DFT results

Formula  Space group  System  Theory  Remark  Result  measured
Sc2C  Pnnm  -  MS-B86bl  -  volume 17 Å³ per atom  -
orthorhombic RbAgH₂Br₄  I222  -  DFT-r2SCAN  without LO-TO splitting  highest zone-center phonon frequency 822 cm⁻¹  -
monoclinic In₄P₃N  Cm  -  DFT-r2SCAN  -  lowest optical phonon at the zone centre (negative if imaginary) 50.74 cm⁻¹  -
tetragonal CoNi₂In₃  P4/mmm  -  PET-OMat-S (machine-learned potential)  -  bulk modulus 114 GPa  -
cubic HfRhBi  F-43m  -  N12  -  formation energy -0.6 eV per atom  -
tetradymite (Bi2Te2S)  R-3m  -3% uniaxial strain along [11-20]  r²SCAN+rVV10  -  volume 31 Å³ per atom  unstrained Bi2Te2S (R-3m): volume = 32.29 Å³/atom (diffraction)
Sb2Se2Te  R3m  -0.5% uniaxial strain along [0001]  HSE06+D3(BJ)  -  calculated smallest direct gap 0.420 eV  -
orthorhombic Ca₂Au₄ZnGaIn₂  C222  -  DFT-PBEsol  without LO-TO splitting  highest zone-center phonon frequency 188 cm⁻¹  -
B3 AlAs  -  -  WC  -  formation energy -0.5 eV per atom  formation enthalpy = -27.8 kcal/mol (298 K)
orthorhombic BeCd₃Se₂Te₂  Pmm2  in the unit cell of BeHg₃Se₂Te₂  DFT-HSE06  -  calculated band gap 1.5 eV  -
rhombohedral ordered InAs₀.₇₅Sb₀.₂₅  R3m  (0001) plane strained biaxially by -1%  DFT-r2SCAN  -  energy relative to the unstrained cell 2.125 meV/atom; mean in-plane stress, positive in tension -1.146 GPa  -
rhombohedral As₂S₂Te  R3m  -  optB86b-vdW  doubtful: it includes the strain energy of another functional's geometry  formation energy -0.2 eV per atom  -
La2Cr2O3Te2  I4/mmm  -  LAK  not the ground state; doubtful: it includes the strain energy of another functional's geometry  formation energy -2.3 eV per atom  -
Li2SiS3  Cmc21  -  MACE-MPA-0 (machine-learned potential)  -  volume 20 Å³ per atom  -
trigonal Ti₂W₃S₄Se₆  P3m1  -  DFT (LDA)  doubtful: it includes the strain energy of another functional's geometry  formation energy -0.7 eV per atom  -
trigonal CaIn₂Ga₂  P-3m1  -  OFR2  -  density of states within about 0.2 eV of the Fermi level 0.345 states/eV per atom  -